B1 KI, after r2SCAN+rVV10 structural relaxation by r2SCAN (remark: of the electrons alone, at long wavelengths) => refractive index 1.67, birefringence 0.000; vs experiment: refractive index 1.62 (at 10600 nm)
Ti₂AlC MAX phase by BLYP => net magnetic moment 0.00 μB/atom
RbAuI3 in C2/m, on the r2SCAN+rVV10 structure by r2SCAN0 => theoretical least direct gap 1.56 eV
cadmium thiogallate (CdGa₂S₄), at the r2SCAN geometry by evGW0 => theoretical band gap 3.88 eV; vs experiment: band gap 3.44 eV (defect chalcopyrite, 298 K)
B3 Ca5 F1 O9 in #8 by B3LYP => formation energy -3.29 eV/atom
orthorhombic perovskite BaZrS₃ by r2SCAN (remark: of the electrons alone, at long wavelengths) => refractive index 2.87, birefringence 0.0224
SbSeI in Pnma by BLYP (remark: it relaxed far from the starting structure; the highest of several in any direction) => LO phonon at Γ 213 cm⁻¹
Y₃Al₅O₁₂ garnet by RPBE => electronic permittivity 3.62; vs experiment: electronic permittivity 3.5 (garnet)
chromium carbide (Cr₇C₃) in #62 by HSEsol => formation energy 0.23 eV/atom; vs experiment: formation enthalpy -149.2 kJ/mol (298 K, adiabatic oxygen combustion calorimetry)
silver palladium oxide (Ag₂PdO₂) in #71 by r2SCAN+rVV10 => theoretical least direct gap 1.14 eV
potassium zinc tin selenide (K₂ZnSn₂Se₆) in #130 by optB88-vdW => volume 30.2 Å³/atom; vs experiment: volume 29.55 Å³/atom (293 K, diffraction)
europium iridium silicide (EuIr₂Si₂) in #139 by optB88-vdW => spin moment of Eu 6.63 μB
CoSb₃ skutterudite by revPBE+D3 => lattice constant a 8.951 Å; vs experiment: a = 9.032 Å (powder, 300 K, synchrotron X-ray diffraction)
Ga2Sn2S5 in Pna21 by B3LYP => formation energy -0.68 eV/atom
bismuth manganese oxide (BiMnO₃) in #15 by vdW-DF-cx => formation energy -1.54 eV/atom
platinum silicide (Pt₂Si) in #139 by HSE06+D3 => lattice constant a 3.901 Å, lattice constant c 5.815 Å; vs experiment: a = 3.93, c = 5.92 Å (ZrH2 type)
fluorite-type SrF₂ by PBE0 => highest phonon at Γ with LO-TO splitting 383 cm⁻¹, LO phonon at Γ 383 cm⁻¹; vs experiment: zone-centre LO phonon 366 cm⁻¹ (fluorite)
zircon-type TmPO₄ by r2SCAN+rVV10 => bulk modulus 171 GPa; vs experiment: bulk modulus 144 GPa (zircon, 300 K, high-pressure XRD)
marcasite-type FeSe2 in Pnnm by revPBE+D3 => spin moment of Fe 0.00 μB
orthorhombic CuGeO₃ by r2SCAN => cohesive energy 4.62 eV per atom
franklinite (ZnFe₂O₄) by r2SCAN+U (remark: with HSE06's ε∞) => highest phonon at Γ with LO-TO splitting 662 cm⁻¹
hexagonal LaBr3 in P63/m by HSE06+D3 => formation energy -2.26 eV/atom; vs experiment: formation enthalpy -208 kcal/mol (298 K)
post-perovskite CaPtO₃ by BLYP => volume 12.2 Å³/atom; vs experiment: volume 11.40 Å³/atom (diffraction)
K2PdSe10 in Pbam, on the r2SCAN+rVV10 structure by PBE0 => theoretical band gap 2.30 eV
rock-salt NbC in #225 by rVV10 (remark: the same as without the splitting, since it is a metal in rVV10) => highest phonon at Γ with LO-TO splitting 498 cm⁻¹
lanthanum nickel carbide (LaNiC₂) in #38 by AM05 => volume 13.5 Å³/atom
covellite CuS by r2SCAN+D4 => lattice constant a 3.755 Å, lattice constant c 16.252 Å; vs experiment: a = 3.79, c = 16.38 Å (covellite type (B18))
zinc-blende ZnS in F-43m by revPBE+D3 => electronic permittivity 5.81; vs experiment: electronic permittivity 5.2 (sphalerite)
cesium cadmium tin selenide (Cs₂CdSn₃Se₈) in #19 by r2SCAN => formation energy -0.80 eV/atom
cesium copper zirconium sulfide (CsCuZrS₃) in #63 by HSEsol => volume 23.2 Å³/atom
β-Ti₃Au by B3LYP => spin moment of Ti 0.41 μB
sellaite (MgF₂) by PET-OMATPES (a learned potential that was trained on r2SCAN), at its own relaxed structure and not DFT's => formation energy -3.84 eV/atom; vs experiment: formation enthalpy -1124.2 kJ/mol (sellaite, 298.15 K)